DFT results

HSE06+D3(BJ) gives a sheet of SnS2 (two layers, parallel, S over S) a calculated band gap of 2.34 eV. DFT (PBEsol) gives SiGe in Pmma (2 + 2 superlattice) a theoretical density of 3.929 g/cc, an average nearest-neighbour interatomic distance of 2.383 Å, a cell parameter a of 3.920 Å, a unit-cell parameter b of 3.925 Å, a length of lattice vector c of 5.534 Å and an avg. distance from Si to its 4 NNs of 2.383 Å. RPBE gives NiPtFe2 in P4/mmm (1 + 1 superlattice) (remark: doubtful: it includes the strain energy of another functional's geometry) a formation enthalpy of -0.13 eV/atom. GFN1-xTB (tight binding) predicts that Al2AsP in Pmmn (2 + 2 superlattice) has a bulk modulus K of 88 GPa. HSE03 gives a sheet of InTe (indium monotelluride) an IP of 5.78 eV. revPBE gives InGaO3 in R3c (remark: doubtful: it includes the strain energy of another functional's geometry) a formation enthalpy of -1.50 eV/atom. HSE03 gives a sheet of CuI (two layers, parallel, I over Cu) a calculated direct band gap of 2.889 eV. PET-OMAD-S (machine-learned potential) gives ordered Cd0.5Hg0.5As2 in F222 ((1,1) superlattice) a G_VRH of 16.74 GPa, an E_VRH of 44.00 GPa, a highest Γ-point phonon frequency of the simulation cell of 246.8 cm-1, a ν_H of 0.314, a polycrystalline longitudinal sound velocity of 3.023 km s⁻¹ and a polycrystalline transverse sound velocity of 1.573 km s⁻¹. PBE+D3(BJ) predicts that a sheet of NbOS (untwisted bilayer, O facing a hollow of the other layer) has a D(E) averaged from about 0.2 eV below to about 0.2 eV above E_F of 1.196 states/eV per atom and a bilayer E_bind per unit area of 0.456 J/m^2. AM05 gives Nb4AlGaC2 in P-6m2 (1 + 1 superlattice) a D(E) averaged from about 0.4 eV below to about 0.4 eV above E_F of 0.398 states/eV per atom. PBE+rVV10L+U gives a sheet of manganese bismuth telluride MnBi2Te4 (bilayer, 0° twist, Te over deeper-lying Te) a largest on-site spin moment of 4.494 Bohr magnetons. DFT-LDA gives a sheet of PtClBr (bilayer, 0° twist, Br atop Cl) (remark: doubtful) a vacuum work function of 5.50 eV. PBEsol+D3 gives Mg4S2TeSe in R3m ((1,1) superlattice) (remark: doubtful: it includes the strain energy of another functional's geometry) a formation enthalpy of -1.22 eV/atom. PET-OMat-S (machine-learned potential) predicts that GaSb (gallium antimonide) has an average volume per atom of 30.0 A^3/atom. r²SCAN+rVV10 gives ordered Ta0.5Nb0.5N in P321 a calculated band gap of 0.00 eV. r2SCAN meta-GGA predicts that the iron platinum boride Fe2PtB3 in Cmcm (remark: not the ground state; doubtful: it includes the strain energy of another functional's geometry) has a formation enthalpy of -0.05 eV/atom. r²SCAN+SOC predicts that NbTaCN in Pmm2 ((4,4) superlattice) has a calculated band gap of 0.00 eV. MACE-MPA-0 (machine-learned potential) gives the platinum nickel palladium silicide Pt2NiPdSi4 in Pm ((1,1) superlattice) a formation enthalpy of -0.59 eV/atom. PBE+D3(BJ) predicts that a sheet of WSeTe (bilayer, one layer rotated by 180°, Se at the hollow site) has a bilayer E_bind per unit area of 0.520 J/m^2. PBE+D3(BJ) gives a sheet of InSbSe2Te (bilayer, 0° twist, Te atop Se) a cell parameter a of 4.054 Å, an average nearest-neighbour interatomic distance of 2.843 Å, a distance between the outermost atomic planes of 17.11 Å and an interlayer separation d (center to center) of 10.37 Å. MACE-MPA-0+D3(BJ) (machine-learned potential) gives Ga3In3P5As in Cm ((2,2) superlattice) an average volume per atom of 23.5 A^3/atom. DFT (PBE) gives tetragonal Ni2BaAs2 in I4/mmm a theoretical density of 6.554 g/cc, an average nearest-neighbour interatomic distance of 2.587 Å, a cell parameter a of 4.158 Å, a length of lattice vector c of 11.86 Å and an avg. distance from As to its 4 NNs of 2.367 Å. In the lab, it shows a = 4.112, c = 11.54 Å. DFT (PBE) gives the magnesium platinum thallium silicide MgPtTlSi in P63mc a formation enthalpy of -0.32 eV/atom. DFT-LDA predicts that intermetallic HfCo2 in Fd-3m has a D(E) averaged from about 0.4 eV below to about 0.4 eV above E_F of 1.219 states/eV per atom. PBE+D3(BJ) predicts that a sheet of GaInSSe (bilayer, 0° twist, Se atop Ga) (remark: doubtful) has an IP of 5.87 eV. rev-vdW-DF2 gives rock-salt HfN in Fm-3m a D(E) averaged from about 0.4 eV below to about 0.4 eV above E_F of 0.300 states/eV per atom, a G_VRH of 166.5 GPa, an E_VRH of 417.6 GPa, a c11 of 631.1 GPa, a c12 of 109.0 GPa and a c44 of 122.2 GPa. As measured, HfN (Fm-3m) has a shear modulus of 202 GPa (cubic), a Young's modulus of 420 GPa (ceramic, 298 K, stoichiometric, porosity unknown), a C11 of 679 GPa (295 K, neutron scattering), a C12 of 119 GPa (295 K, neutron scattering) and a C44 of 150 GPa (rock salt). r2SCAN meta-GGA predicts that GaAlNAs in P3m1 has a D(E) averaged from about 0.4 eV below to about 0.4 eV above E_F of 0.119 states/eV per atom. rev-vdW-DF2 predicts that ReTiS2Te2 in P3m1 has a cell parameter a of 3.463 Å, a length of lattice vector c of 12.73 Å, a theoretical density of 6.952 g/cc, an average nearest-neighbour interatomic distance of 2.528 Å and an avg. distance from Te to its 3 NNs of 2.752 Å. PET-OMat-S (machine-learned potential) gives NiWNb2Mo4 in P4/nmm (2 + 2 superlattice) a bulk modulus K of 214 GPa. DFT (PBE) predicts that Mg2Pt2TlHgSi2 in P3m1 (3 + 3 superlattice) has a formation enthalpy of -0.33 eV/atom. GFN1-xTB (tight binding) gives 2H-tungsten diselenide in P63/mmc a hole eff. mass (directional harmonic avg.) of 0.771 m_0. Experimentally, WSe2 (monolayer, P63/mmc) has a hole mass of 0.45 m_e (monolayer, temperature dependence of Shubnikov-de Haas oscillation amplitude). rev-vdW-DF2 predicts that a sheet of CrPCl (remark: doubtful) has an IP of 6.41 eV.